DFT results

The point defect As_Ge (site 2 of 2) in monoclinic GeSi6 (space group Cm, #8) (1 in 6) was studied in PET-MAD-S 1.6 (machine-learned potential), where its substitution energy equals 0.25 eV.
TiTaAl4 (space group Amm2) was studied in PET-MAD-S 1.6 (machine-learned potential), where its bulk modulus B_0 equals 115 GPa.
Within PBE+D3(BJ), Sn4S5TeSe2 (space group Pm) is found to have an enthalpy of formation of -0.41 eV atom⁻¹.
Within DFT (LDA), a 2D form of rhombohedral BiSbS3 (space group R3m, #160) (1 layer) (remark: doubtful) is found to have an E_vac − E_CBM of 5.51 eV.
Within LDA (VWN), orthorhombic Nb4Zn2AgAl6Si3 (space group Pmm2, #25) is found to have a near-Fermi-level density of states (DOS, window half-width ≈ 0.4 eV) of 0.360 states/eV per atom.
orthorhombic TaW2CN2 (space group Amm2, #38) was studied in DFT-PBE, where its enthalpy of formation equals -0.50 eV atom⁻¹.
Within DFT (r2SCAN), AcOBr (space group P4/nmm) is found to have a unit-cell edge length a of 4.307 Å, a cell parameter along the c axis of 7.598 Å, a density of 7.607 g/cc, a mean distance to the closest neighbouring atom of 2.793 Å and an average distance from Br to its 13 nearest neighbors of 3.534 Å. As measured, it has a = 4.27, c = 7.4 Å (PbFCl type, X-ray diffraction) and a density of 7.9 g/cm³ (tetragonal, 298 K).
The neutral point defect Cu_i in hexagonal SiC (space group P63mc, #186) (under +3.6% of biaxial strain in the (0001) plane, 32-atom cell) was studied in DFT-PBE, where its calculated max. energy gap near E_F equals 1.486 eV and its calculated occupied-unoccupied gap equals 0.000 eV. When undoped SiC (4H polytype, P63mc) is measured, the band gap is 3.26 eV.
The neutral point defect Pt_Br in tetragonal K2PtBr4 (space group P4/mmm, #123) (under +2.4% of biaxial strain in the (001) plane (on the ordered crystal's own axes), 28-atom cell, from the pure elements) was studied in DFT (r2SCAN) (remark: doubtful: it includes the strain energy of another functional's geometry), where its E_f equals 4.92 eV.
Within PBE+D3(BJ), a CuPt-ordered GaAlAs2(11-20) slab (18.0 Å film) is found to have an E_vac − E_CBM of 4.22 eV.
Cd2HfSnO6 (space group R3) was studied in MACE-MPA-0 (machine-learned potential), where its enthalpy of formation equals -2.12 eV atom⁻¹.
an alpha-NaS(10-10) slab (4.4 Å film) was studied in DFT-PBEsol, where its VBM depth below vacuum equals 3.54 eV.
Within DFT-PBEsol, the neutral point defect P_As (site 3 of 4) in monoclinic Ga5AlP2As4 (space group Pm, #6) (24-atom cell, from the pure elements) is found to have an E_f of -0.20 eV.
monoclinic In5GaSb3As3 (space group Cm, #8) was studied in SevenNet-l3i5+D3(BJ) (machine-learned potential), where its bulk modulus B_0 equals 48 GPa.
Within PET-MAD-S 1.6 (machine-learned potential), an orthorhombic IrPtGeSi(100) slab (space group Pmn21, #31) (5.4 Å film) is found to have an E_surf of 1.71 J/m^2.
a tetragonal SiO2(100) slab (space group I41/amd, #141) (3.5 Å film) was studied in PBE0@PBE, where its VBM depth below vacuum equals 9.88 eV. As measured, SiO2 (amorphous) has an ionisation energy of 9.4 eV.